Computed values

Compound & Space group & Method & Remark & Result & experimental value \\
\hline
CoMnO$_{2}$ & #122 & r²SCAN+U & - & maximum local magnetic moment 3.99 μB; saturation magnetization 0.47 T; energy advantage of parallel spin alignment over the best alternative arrangement -151 meV per magnetic atom & - \\
CsRb$_{3}$Ir$_{4}$Ta$_{4}$O$_{24}$ & #5 & r2SCAN & - & maximum local magnetic moment 1.06 μB; saturation magnetization 0.00 T; energy advantage of parallel spin alignment over the best alternative arrangement -5 meV per magnetic atom & - \\
Sr$_{2}$GaGeO$_{6}$ & #225 & r²SCAN+rVV10 & the magnetic order is undecided & maximum local magnetic moment 0.16 μB; saturation magnetization 0.10 T; absolute value of the spin polarization at E$_{F}$ 70 %; energy advantage of parallel spin alignment over the best alternative arrangement 2 meV per magnetic atom & - \\
BaSr$_{3}$Mn$_{4}$O$_{12}$ & #229 & r²SCAN+U & - & maximum local magnetic moment 2.53 μB; saturation magnetization 0.00 T; energy advantage of parallel spin alignment over the best alternative arrangement -63 meV per magnetic atom & - \\
calcite-type VBO$_{3}$ & - & r²SCAN+U+rVV10 & - & maximum local magnetic moment 1.60 μB; saturation magnetization 0.52 T; energy advantage of parallel spin alignment over the best alternative arrangement 7 meV per magnetic atom & net moment = 0.362 μB/atom (from static magnetisation) \\
D019 WCo$_{3}$ & #194 & r2SCAN & - & maximum local magnetic moment 1.13 μB; saturation magnetization 0.00 T; absolute value of the spin polarization at E$_{F}$ 0.00 %; energy advantage of parallel spin alignment over the best alternative arrangement -24 meV per magnetic atom & - \\
NaLiMnTe$_{2}$ & #156 & r²SCAN+rVV10 & - & maximum local magnetic moment 4.34 μB; saturation magnetization 0.00 T; energy advantage of parallel spin alignment over the best alternative arrangement -55 meV per magnetic atom & - \\
spinel CoRh$_{2}$O$_{4}$ & - & r2SCAN & - & maximum local magnetic moment 2.38 μB; saturation magnetization 0.00 T; energy advantage of parallel spin alignment over the best alternative arrangement -10 meV per magnetic atom & ordered moment = 3.11 μB (cubic spinel, for Co, 4 K, neutron powder diffraction) \\